Computed values

According to DFT-PBE, the (11-20) hexagonal WO3 surface (space group P6/mmm) (slab thickness = 4.9 Å) has a work function φ of 5.84 eV. When WO3 (P21/c) is measured, the work function is 6.8 eV (photoemission spectroscopy). According to DFT-PBEsol, the (010) AlNi2As surface (space group Pmc21) (slab thickness = 16.7 Å) has a work function φ of 4.70 eV. According to DFT (r2SCAN), the (0001) surface of Fe3Sn (space group P63/mmc) (8.5 Å film) has a work function φ of 4.57 eV. At the DFT-PBEsol level, the (001) C49 TiSi2 surface (space group Cmcm) (slab thickness = 8.9 Å) shows a work function φ of 4.55 eV. Experiment gives TiSi2 (Fddd) a work function of 3.95 eV. According to PBE+D3(BJ), a 2D form of TiHf2Se3Te3 (space group Cm) (layer number N = 1) has a work function φ of 4.89 eV. According to DFT-PBEsol, the (110) NiNbSi surface (space group F-43m) (slab thickness = 6.0 Å) has a work function φ of 4.59 eV. At the DFT (r2SCAN) level, the (110) AlCuCo surface (space group I4mm) (slab thickness = 8.0 Å) shows a work function φ of 4.77 eV. At the PW91 level, the (11-20) PbTaSe2 surface (space group P-6m2) (slab thickness = 6.8 Å) shows a work function φ of 4.27 eV. According to DFT (LDA), the (11-20) surface of TiWC (space group P3m1) (7.5 Å film) has a work function φ of 3.95 eV. At the DFT-PBEsol level, a film with its surfaces parallel to the (111) planes of Bi3Sr (ca. 12 Å thick) shows a work function φ of 3.74 eV. According to DFT-PBEsol, the (110) surface of Fe (space group Fm-3m) (8.4 Å film) (remark: doubtful) has a work function φ of 4.52 eV. Experiment gives Fe (phase not stated) a work function of 4.5 eV (single crystal, (110) face, stepped surface). At the DFT-PBE level, the (110) AlTa surface (space group P4/mmm) (slab thickness = 7.9 Å) shows a work function φ of 4.11 eV. At the DFT-PBEsol level, the (100) NiIrLaAs2 surface (space group P4/nmm) (slab thickness = 8.7 Å) shows a work function φ of 4.10 eV. According to DFT (r2SCAN), the (110) TaVC2 surface (space group P4/mmm) (slab thickness = 6.5 Å) has a work function φ of 3.73 eV. According to DFT-PBEsol, the (100) ordered Ta0.25Nb0.75N surface (space group Imm2) (slab thickness = 7.4 Å) has a work function φ of 4.06 eV. At the DFT-PBEsol level, the (110) surface of CoMn (space group Pm-3m) (9.9 Å film) shows a work function φ of 4.80 eV. At the DFT (LDA) level, the (010) NiPdGeSi surface (space group Pmn21) (slab thickness = 5.5 Å) shows a work function φ of 4.97 eV. At the revPBE level, the (110) AlZnMn2 surface (space group P4/mmm) (slab thickness = 3.8 Å) shows a work function φ of 3.98 eV. At the DFT-PBE level, the (110) AlFeCo2 surface (space group Fm-3m) (slab thickness = 4.0 Å) shows a work function φ of 4.68 eV. At the RPBE level, a film with its surfaces parallel to the (10-10) planes of BP (~8 Å thick, outermost B replaced by In) shows a work function φ of 4.09 eV. According to PW91, the (001) CuMgO2 surface (space group I41/amd) (slab thickness = 6.8 Å) has a work function φ of 4.41 eV. According to PBE+D3(BJ), a 2D form of 4H-NbSe2 (2-layer) has a work function φ of 5.56 eV. In experiments on NbSe2 (P63/mmc), the work function is 5.9 eV. According to DFT-PBEsol, a (001) film of TiAl2 (about 12 Å thick, with Pt for the outermost Al) has a work function φ of 4.00 eV. According to DFT-PBE, the (001) surface of tetragonal WSi2 (space group I4/mmm) (3.9 Å film) has a work function φ of 4.48 eV. When WSi2 (I4/mmm) is measured, the work function is 4.7 eV (approximate mid-value of reported values). At the DFT (r2SCAN) level, the (11-20) CuCo surface (space group P-6m2) (slab thickness = 3.7 Å) shows a work function φ of 4.41 eV. At the DFT (LDA) level, the (110) ordered W0.2Mo0.8 surface (space group I4/m) (slab thickness = 14.8 Å) shows a work function φ of 4.16 eV. At the DFT-PBEsol level, the (10-10) surface of ZrN (space group P63/mmc) (5.5 Å film) shows a work function φ of 3.92 eV. In experiments on ZrN (Fm-3m), the work function is 3.9 eV. According to PBE+D3(BJ), a sheet of In2SbBi (space group P4mm) (1 layer) (remark: doubtful) has a work function φ of 3.94 eV. At the DFT-PBEsol level, a (11-20) film of Hf (about 10 Å thick, with Sc for the outermost Hf) shows a work function φ of 3.05 eV. According to DFT (LDA), the (001) rocksalt InAs surface (space group Fm-3m) (slab thickness = 8.6 Å) has a work function φ of 4.99 eV. Experimentally, InAs (F-43m) has a work function of 5.07 eV. According to DFT-PBEsol, the (100) RuWO4 surface (space group Cmmm) (slab thickness = 10.1 Å) has a work function φ of 5.59 eV. According to optB88-vdW, the (010) Cu2NiPt surface (space group C2/m) (slab thickness = 6.6 Å) has a work function φ of 4.72 eV.